Calculated properties

Task: estimate the HSE06@PBE result for PbCd2F6 in I4/mmm (+3% biaxial strain in the (001) plane, other dimensions held).
Answer: computed minimum vertical band gap 4.686 eV

Q: What does DFT (PBE) give for the zinc manganese telluride ZnMnTe$_2$ in C2/m?
A: The mean density of states in a window of roughly ±0.4 eV centred on E$_F$ is 0.439 states/eV per atom and the max. atomic spin moment m$_s$ is 3.998 Bohr magnetons.

Q: What does MACE-MPA-0 (machine-learned potential) give for CoPtAl2 in Fm-3m?
A: The modulus of rigidity (Hill average) is 42.27 GPa, the VRH Young's modulus is 117.8 GPa, the elastic modulus C$_{11}$ is 200.9 GPa, the elastic modulus C$_{12}$ is 177.2 GPa, the elastic modulus C$_{44}$ is 91.62 GPa and the polycrystalline Poisson's ratio ν (Hill average) is 0.394.

Task: estimate the DFT (r2SCAN) result for Cu3PSe4 in Pmn21 (+0.5% biaxial strain in the (100) plane).
Answer: computed band gap 0.34 eV
In the lab, unstrained Cu3PSe4 (Pmn21) shows a band gap of 1.35 eV (optical band gap).

Q: What does SevenNet-0+D3(BJ) (machine-learned potential) give for the lanthanum yttrium lutetium oxide LaY$_2$LuO$_6$ in P3m1 (uniaxial strain ∥ [0001]: +4.5%)?
A: The cell volume per atom is 14.2 Å3/atom.

Task: estimate the DFT-LDA result for the Ag-In-Sn compound Ag$_2$InSn in P$\bar{6}$m2 (remark: doubtful).
Answer: mean Fermi speed 9.562 10⁵ m/s

Task: estimate the DFT (PBEsol) result for Ba2AsVO6 in Amm2.
Answer: density ρ 5.073 g/cm3, avg. NN distance r$_{NN}$ 1.949 angstrom, a 6.476 angstrom, cell parameter along the b axis 3.658 angstrom, c-axis length 13.72 angstrom and mean bond length between the As site and its 4 nearest neighbours 1.845 angstrom

Task: estimate the HSE06@PBE result for ordered In$_{0.125}$Al$_{0.875}$N in P3m1 (at the lattice parameters of GaAl$_7$N$_8$).
Answer: computed band gap 2.73 eV

Q: What does DFT-LDA give for Heusler FeCo2Ge in Fm-3m (at 7.5 GPa)?
A: The computed band gap is 0.00 eV.

Task: estimate the SCAN result for rocksalt TlCl in Fm$\bar{3}$m.
Answer: formation enthalpy -1.11 eV per atom
In experiments on TlCl (Pm-3m), the formation enthalpy is -204.1 kJ/mol, or -1.058 eV/atom (298 K).

Task: estimate the PET-OMat-S (machine-learned potential) result for ScNbGe$_2$Te$_2$ in P4mm (remark: without LO-TO splitting).
Answer: highest phonon wavenumber at q = 0 (without LO–TO splitting) 240 1/cm

Q: What does WC give for CoRu in R-3m (on the lattice of CoFe)?
A: The mean density of states in a window of roughly ±0.2 eV centred on E$_F$ is 1.139 states/eV per atom, the mean Fermi speed is 4.747 10⁵ m/s and the max. atomic spin moment m$_s$ is 0.000 Bohr magnetons.

Task: estimate the PET-OMat-S (machine-learned potential) result for the barium mercury phosphide BaHg$_2$P$_2$ in P$\bar{3}$m1.
Answer: cell volume per atom 26.5 Å3/atom

Task: estimate the DFT (PBE) result for delafossite PdCoO2 in R-3m (remark: doubtful).
Answer: mean density of states in a window of roughly ±0.2 eV centred on E$_F$ 0.162 states/eV per atom

Task: estimate the DFT (PBEsol) result for the lanthanum iron silicide LaFeSi in P4/nmm (5 GPa).
Answer: mean density of states in a window of roughly ±0.2 eV centred on E$_F$ 0.848 states/eV per atom

Task: estimate the DFT (PBEsol) result for the hafnium vanadium oxide HfVO$_4$ in I$\bar{4}$m2 (alternating spin-up and spin-down (001) planes).
Answer: max. atomic spin moment m$_s$ 0.796 Bohr magnetons and ΔE with respect to the FM-initialized state 11.08 meV per V atom

Task: estimate the DFT (r2SCAN) result for Ti$_3$MoSi$_3$Ge in Pm ([100] axis strained by -3%, remaining dimensions unchanged).
Answer: mean density of states in a window of roughly ±0.2 eV centred on E$_F$ 0.510 states/eV per atom, strain energy 8.444 meV/atom and uniaxial stress (+ tensile, − compressive) -6.152 GPa

Q: What does DFT (PBE) give for cubic SrRuO$_3$ (remark: not the ground state)?
A: The a is 3.968 angstrom, the density ρ is 6.292 g/cm3 and the avg. NN distance r$_{NN}$ is 2.148 angstrom.
Experimentally, SrRuO3 (orthorhombic, Pnma) has a density of 6.484 g/cm³.

Q: What does PET-OMat-S (machine-learned potential) give for MnWC2 in Amm2?
A: The formation enthalpy is 0.66 eV per atom.

Q: What does DFT (PBE) give for the Au-Sn compound AuSn$_2$ in Fm$\bar{3}$m?
A: The mean density of states in a window of roughly ±0.2 eV centred on E$_F$ is 0.576 states/eV per atom.

Q: What does rev-vdW-DF2 give for SnMoO5 in P21/m (-0.8% biaxial strain in the (001) plane)?
A: The maximum distance from Mo to its first-shell neighbors is 2.013 angstrom and the strain along the (001) plane normal is 0.850 %.

Task: estimate the PET-OMat-S (machine-learned potential) result for the Cu-In compound CuIn$_2$ in P$\bar{3}$m1.
Answer: formation enthalpy 0.10 eV per atom

Q: What does PW91 give for the gold nickel sulfide AuNiS$_2$ in R$\bar{3}$m?
A: The mean density of states in a window of roughly ±0.4 eV centred on E$_F$ is 0.573 states/eV per atom.

Q: What does PET-OMat-S (machine-learned potential) give for the titanium vanadium tungsten carbide Ti$_3$VWC$_5$ in R3m?
A: The modulus of rigidity (Hill average) is 179.0 GPa, the VRH Young's modulus is 439.6 GPa, the elastic modulus C$_{11}$ is 505.1 GPa, the elastic modulus C$_{12}$ is 148.2 GPa, the elastic modulus C$_{13}$ is 161.0 GPa and the elastic modulus C$_{33}$ is 473.8 GPa.

Q: What does LDA (VWN) give for Gd3CSb in Pm-3m (+6.75% shear strain between [110] and [001]) (remark: doubtful)?
A: The mean density of states in a window of roughly ±0.2 eV centred on E$_F$ is 1.038 states/eV per atom and the spin polarisation of the electronic states near the Fermi level is -38.52 %.

Task: estimate the PET-OMAD-S (machine-learned potential) result for ScHf3 in P63/mmc.
Answer: cell volume per atom 21.8 Å3/atom

Q: What does BLYP give for the molybdenum nitride MoN in P6$_3$/mmc?
A: The formation enthalpy is -0.54 eV per atom.
When MoN (phase not stated) is measured, the formation enthalpy is -70 kJ/mol, or -0.363 eV/atom.

Task: estimate the DFT (PBE) result for ordered In$_{0.5}$Al$_{1.5}$O$_3$ in R3.
Answer: computed minimum vertical band gap 3.856 eV

Task: estimate the hybrid DFT (HSE06) result for Ge$_2$Bi$_2$STe$_4$ in Cm.
Answer: computed band gap 0.75 eV

Task: estimate the r2SCAN+rVV10 result for lithium formate monohydrate (LiCH$_3$O$_3$) ((001) in-plane biaxial strain of -1.5%) (remark: without LO-TO splitting).
Answer: highest phonon wavenumber at q = 0 (without LO–TO splitting) 3501 1/cm

Q: What does rVV10 give for NbW$_3$Se$_4$Te$_4$ in P3m1?
A: The formation enthalpy is -0.28 eV per atom.

Q: What does DFT (PBEsol) give for the Li-In-Pb compound Li$_2$InPb in P6$_3$/mmc (remark: doubtful: differences from other cells or methods may come from unequal k-meshes, smearings or other settings; without LO-TO splitting)?
A: The highest phonon wavenumber at q = 0 (without LO–TO splitting) is 348 1/cm.